Simulation summary

| Crystal | Symmetry | System | Functional | Remark | Result | observed |
|---|---|---|---|---|---|---|
| rhombohedral ordered PbSe0.5Te0.5 | #166 | - | PET-MAD-S 1.6 (machine-learned potential) | - | formation energy -0.6 eV per atom | - |
| monoclinic CdMg4O6Zn | #10 | - | PBEsol | - | mean electron effective mass 0.30 electron masses | - |
| ordered Sn0.5Ge0.5S | - | sheet, with the lattice vectors of SnGeSe2 | LDA | - | ionization potential 5.5 eV | - |
| MgIr2Al | Fm-3m | - | PBEsol | - | lowest optical phonon at the zone centre (negative if imaginary) 150.0 cm⁻¹ | - |
| monoclinic ordered Zr0.25Ti0.75O2 | #8 | uniaxial strain ε = +1% along [100] | PW91 | - | volume 12 Å³ per atom | - |
| IrO2 | P42/mnm | - | PBE | doubtful; without LO-TO splitting | highest zone-center phonon frequency 720 cm⁻¹ | highest zone-centre phonon = 752 cm⁻¹ (rutile, A1g, highest of Raman-active modes only, Raman scattering) |
| tetragonal Ge2TaTi | #123 | - | PBEsol | - | volume 16 Å³ per atom | - |
| monoclinic NbPdS6Ta | #8 | - | PBE+D3(BJ) | - | shortest distance from Ta to its first shell of neighbours 2.472 Å; longest distance from Ta to its first shell of neighbours 2.589 Å | - |
| Cs2Pb2Br3I3 | Cmmm | -0.75% biaxial strain in the (010) plane | PBEsol | - | volume 44 Å³ per atom | - |
| Ni6GaSi | P4/mmm | +1% uniaxial strain along [110] | LDA | - | density of states within about 0.2 eV of the Fermi level 0.930 states/eV per atom; energy relative to the unstrained cell 0.797 meV/atom; uniaxial stress, positive in tension 2.533 GPa | - |
| Zr2FeNi3 | R-3m | - | EAM (force field) | - | lowest optical phonon at the zone centre (negative if imaginary) 119.5 cm⁻¹ | - |
| face-centered cubic Pd | - | uniaxial strain ε = +1% along [111] | r2SCAN | - | density of states within about 0.2 eV of the Fermi level 2.075 states/eV per atom; mean Fermi velocity 2.876 10⁵ m/s; energy relative to the unstrained cell 0.699 meV/atom; uniaxial stress, positive in tension 1.606 GPa | - |
| orthorhombic GeO6Si2 | #21 | at a pressure of 10 GPa | PBEsol | - | lattice constant a 5.025 Å; density 3.075 g/cm³; mean distance to the nearest neighbour 1.606 Å; shortest distance from O to its first shell of neighbours 1.588 Å; change in volume -7.973 % | - |
| monoclinic ordered Ge0.25Si0.75O2 | #5 | uniaxial strain ε = -1.6% along [100] | rigid-ion Morse (force field) | - | energy relative to the unstrained cell 0.504 meV/atom; uniaxial stress, positive in tension -0.693 GPa | - |
| tetragonal Cr2N3Zr | #139 | - | PET-OMat-S (machine-learned potential) | not the ground state; without LO-TO splitting | highest zone-center phonon frequency 593 cm⁻¹ | - |
| orthorhombic CoIrSi2 | #31 | - | WC | - | calculated band gap 0.0 eV | - |
| Fe7Co | P2/m | -0.8% biaxial strain in the (100) plane | MEAM (force field) | - | energy relative to the unstrained cell 1.879 meV/atom; mean in-plane stress, positive in tension -3.274 GPa | - |
| cubic HgLi3 | #221 | - | MACE-MPA-0 (machine-learned potential) | - | bulk modulus 27 GPa | - |
| Li4Fe3CoO8 | R-3m | - | r2SCAN | - | calculated band gap 0.5 eV | - |
| trigonal C3N3Nb2Zr4 | #164 | +3.6% strain along the [11-20] axis, no transverse cell relaxation | PET-OMat-S (machine-learned potential) | - | energy relative to the unstrained cell 20.38 meV/atom; uniaxial stress, positive in tension 14.34 GPa | - |
| hexagonal CrNi3Sb4V | #194 | - | PBE | - | net magnetic moment 0.0 μB per atom | - |
| monoclinic NiPdSe2Te2 | #10 | - | LDA | - | density of states within about 0.2 eV of the Fermi level 0.484 states/eV per atom | - |
| hexagonal AgGaSSe | #187 | - | HSE06 | - | calculated band gap 0.0 eV | AgGaSSe (alloy, I-42d): band gap = 2.33 eV (nanostructure, UV-vis absorption edge extrapolation) |
| trigonal ordered ReSe1.5Te0.5 | #164 | - | PBE+D3(BJ) | - | bulk modulus 42 GPa | - |